We ran PET-OMat-S (machine-learned potential) on SnSi4C5 in R3m and found that its ΔHf is 0.06 eV per atom.
When a film with its surfaces parallel to the (100) planes of CuNi (slab thickness ca. 8 Å, Miller indices {111} in the underlying cubic lattice, Pd substitution at the outermost Cu positions) is calculated with DFT (PBEsol) (remark: doubtful), the density of states within about 0.2 eV of the Fermi energy is 1.413 states/eV per atom and the largest single-site spin moment (m_max) is 0.553 Bohr magnetons.
When TiCrAgS4 in #74 is calculated with MACE-MPA-0 (machine-learned potential), the elastic Debye temperature θD is 314.1 K.
We ran DFT-LDA on Sn6W2Mo in #21 and found that its bulk modulus K is 152 GPa.
When a 2D sheet of SnGeBi4Te8 in #8 (1L) is calculated with SevenNet-l3i5+D3(BJ) (machine-learned potential), the cleavage energy is 0.48 J m⁻².
When MgZn3S2Se2 in P3m1 is calculated with HSE06 hybrid DFT, the calculated band gap is 2.55 eV.
We ran rev-vdW-DF2 on a 2D sheet of Pb3SnO4 in #107 (1L) (remark: doubtful) and found that its electron affinity (EA) is 2.84 eV.
In experiments on MoTe2 (P21/m), the formation enthalpy is -84 kJ/mol, or -0.2902 eV/atom (powder, 298.15 K, quoted from O'Hare and Hope). When 1T'-molybdenum ditelluride is calculated with MACE-MPA-0 (machine-learned potential) (remark: doubtful: it includes the strain energy of another functional's geometry), the ΔHf is -0.26 eV per atom.
We ran HSE06@PBE on a sheet of InBr3 in C2/m (1 layer) and found that its calculated lowest direct band-gap energy E_dir is 4.058 eV.
Measurements on undoped GaP0.5As0.5 (alloy, F-43m) find a band gap of 2.05 eV. We ran PBE0@PBE on neutral antisite arsenic on the gallium sublattice in CuAu-ordered GaP0.5As0.5 in #115 (simulation box of 32 atoms) and found that its calculated max. energy gap near EF is 1.185 eV and its calculated energy gap between occupied and unoccupied states is 1.185 eV.
In the lab, bulk PbFCl (P4/nmm) shows a band gap of 5.2 eV (single crystal, reflection spectroscopy). We ran DFT-LDA on matlockite PbFCl (100) in #129 (d_slab = 10.0 Å) and found that its calculated band gap is 3.34 eV.
We ran r2SCAN meta-GGA on a neutral missing tungsten atom (next to 3 Ge and 7 Si) in W3GeSi5 in #42 (simulation box of 27 atoms) and found that its mean outward NN displacement Δr around the defect is -0.023 Å and its maximum host-atom displacement is 0.181 Å.
We ran DFT (PBE) on a neutral iodine interstitial in thallium iodide in #139 (32-atom supercell at +1% equibiaxial strain parallel to (001), I-rich growth conditions) and found that its E_form is 1.09 eV.
We ran DFT (PBEsol) on In substituting for Ge in rutile GeO2 in P42/mnm (25% In) and found that its calculated energy gap between occupied and unoccupied states is 0.000 eV.
We ran DFT (PBE) on beta-gallium oxide (100) (d_slab = 6.0 Å) (remark: doubtful: it includes the strain energy of another functional's geometry) and found that its surface energy γ is 0.52 J m⁻².
We ran PET-OMat-S (machine-learned potential) on the (11-20) surface of HgCd2S2Se in P3m1 (8.4 Å film) and found that its surface energy γ is 0.24 J m⁻².
We ran DFT (PBE) on a carbon-on-nitrogen substitution in TiMg4N4 in #215 (doped with 6.25% carbon) and found that its net spin magnetic moment per cell is 0.999 Bohr magnetons and its largest single-site spin moment (m_max) is 0.304 Bohr magnetons.
We ran DFT (PBEsol) on beta-NbNO (010) (d_slab = 7.5 Å) and found that its ionization potential is 3.14 eV.
We ran r²SCAN+D3(BJ) on AlGaInAs3 (010) in #44 (d_slab = 8.3 Å) and found that its electron affinity (EA) is 3.95 eV.
When the (11-20) surface of PbSb2O6 in P-31m (5.4 Å film) is calculated with r2SCAN meta-GGA, the ionization potential is 7.25 eV.
We ran DFT (PBE) on Ni3Te2 (010) in #11 (d_slab = 11.5 Å) and found that its average nearest-neighbor distance ⟨dNN⟩ is 2.478 Å, its slab thickness between the outermost nuclei is 9.995 Å and its separation of the closest pair of atoms is 2.406 Å.
We ran DFT (PBE) on a neutral O vacancy (next to 4 Zr) in HfZr4O10 in I4/m (45-atom cell) and found that its mean outward NN displacement Δr around the defect is 0.183 Å and its maximum host-atom displacement is 0.496 Å.
When Zr3SnO8 in R-3 is calculated with r²SCAN+rVV10, the bulk modulus K is 245 GPa.
We ran DFT (PBEsol) on Zn2EuPAs in #156 and found that its density of states within about 0.2 eV of the Fermi energy is 0.685 states/eV per atom, its spin polarisation near the Fermi level is 94.11 % and its largest single-site spin moment (m_max) is 6.553 Bohr magnetons.